compound & symmetry & system & theory & remark & result & experiment \\
\hline
SnFeSm & P4/nmm, #129 & - & PET-OMat-S (machine-learned potential) & - & mean atomic volume 23.1 Å³ per atom & - \\
Ti2Nb4Mo8AlAg & C2/m & +1.6% strain along [100], no Poisson relaxation & HSE06 & - & calculated energy band gap 0.00 eV & - \\
Mg$_3$Sc$_2$Ge & Pm, #6 & - & HISS & - & density of states within about 0.2 eV of the Fermi energy 0.633 states/eV per atom & - \\
NaBiS2 & R-3m & started as R-3m & r²SCAN+rVV10 & - & mean atomic volume 23.4 Å³ per atom & - \\
GaCuSiTe$_4$ & I$\bar{4}$, #82 & - & PBEsol & - & Debye temperature from elastic constants 210.4 K & - \\
AlCo$_7$ & Fm$\bar{3}$m, #225 & - & PBEsol & - & ΔE$_f$ -0.07 eV/atom & - \\
C$_{10}$H$_{22}$MgN$_4$O$_{16}$P$_4$ & P$\bar{1}$, #2 & 4 GPa & r²SCANh & - & calculated energy band gap 5.42 eV & - \\
CoMg$_4$ & Ibam, #72 & - & EAM (force field) & doubtful: it relaxed to a cell whose proportions differ from the given one's by over 8% & mean atomic volume 20.9 Å³ per atom & - \\
CdP2 & Pna21 & at 3 GPa & HSE06 & - & d$_{max}$ from P to its first coordination shell 2.178 angstrom; relative volume change -4.288 % & - \\
BaHSeI & P63mc & on the lattice of BaHSI & PBEsol & - & electron effective mass m* 0.73 m_e & - \\
Ru$_2$LaSrGe$_2$ & P4mm, #99 & - & HSE06 & without LO-TO splitting & ω$_{max}$(Γ) 262 cm^-1 & - \\
NaNCO & R3m & +2.4% biaxial strain in the (0001) plane, other dimensions held & HSE06 & - & calculated energy band gap 5.80 eV & - \\
PdTiGe & P$\bar{6}$2m, #189 & - & LDA & - & density of states within about 0.2 eV of the Fermi energy 0.561 states/eV per atom & - \\
YbRbS$_2$ & P6$_3$/mmc, #194 & - & HSE06 & - & mean atomic volume 26.2 Å³ per atom & YbRbS2 (R-3m): volume = 26.11 Å³/atom (293 K, diffraction) \\
Mn2Rh3As & P-3m1 & on the lattice of Mn2Rh3Sb & PBEsol & - & magnetic moment 1.62 μB/atom & - \\
AgSe2O5 & C2/c & -4.5% biaxial strain in the (001) plane, other dimensions held & M06-SX & - & calculated energy band gap 0.00 eV & - \\
tungsten titanium molybdenum telluride (W2TiMoTe8) & No. 156 & - & rev-vdW-DF2 & - & ΔE$_f$ -0.21 eV/atom & - \\
Pt$_3$TaSe$_8$ & C2/m, #12 & 8 GPa & r²SCAN+D3(BJ) & - & mean atomic volume 19.2 Å³ per atom & - \\
NbTlF$_8$ & Amm2, #38 & - & PBEsol & without LO-TO splitting & ω$_{max}$(Γ) 709 cm^-1 & - \\
Al$_2$Ga$_3$As$_4$Sb & Cm, #8 & - & PBEsol & - & electron effective mass m* 0.05 m_e & - \\
CdRb$_2$Si & Cmcm, #63 & - & r2SCAN & - & mean atomic volume 36.9 Å³ per atom & - \\
Sc4ZrTaCo6 & I4/mmm & - & HSE12s & - & calculated energy band gap 0.00 eV & - \\
calcium manganese chloride (CaMnCl6) & No. 148 & - & HSE06 & - & bulk modulus K 21 GPa & - \\
Si$_7$C$_3$ & Cm, #8 & - & r2SCAN & - & cell parameter a 11.31 angstrom; lattice constant b 3.308 angstrom; c lattice constant 8.525 angstrom; ρ$_{calc}$ 2.784 g cm⁻³; mean distance to the closest neighbouring atom 1.942 angstrom; angle between the a and c axes of the conventional cell 119.5 degrees & - \\
Ti15Ru & Pm-3m & - & SG4 & - & density of states within about 0.4 eV of the Fermi energy 1.777 states/eV per atom & - \\
Ti2GeSiO8 & I-4 & - & SevenNet-0 (machine-learned potential) & - & bulk modulus K 198 GPa & - \\
krypton & Fm$\bar{3}$m, #225 & +3% biaxial strain parallel to (111) & rVV10 & - & calculated energy band gap 6.67 eV & unstrained Kr (solid, Fm-3m): band gap = 11.6 eV (single crystal) \\
AgSr$_5$ & P4/mmm, #123 & - & PBEsol & - & density of states within about 0.2 eV of the Fermi energy 0.927 states/eV per atom & - \\
AgSrO$_2$ & P4/mmm, #123 & - & mBEEF & - & mean atomic volume 15.2 Å³ per atom & - \\
Zr2WTi2C5 & R3m & +2% uniaxial strain along [0001], other dimensions held & PBEsol & - & density of states within about 0.2 eV of the Fermi energy 0.244 states/eV per atom; strain energy E$_s$ 6.567 meV/atom; uniaxial stress (tension positive) 9.625 GPa & - \\
Re$_5$Mo$_3$ & P4/mmm, #123 & using the Mo$_3$Cr$_5$ cell parameters & PBEsol & - & density of states within about 0.2 eV of the Fermi energy 0.770 states/eV per atom & - \\
NiCrF$_6$ & R$\bar{3}$, #148 & -3% biaxial strain parallel to (0001) & r²SCAN0 & - & magnetic moment 0.00 μB/atom & - \\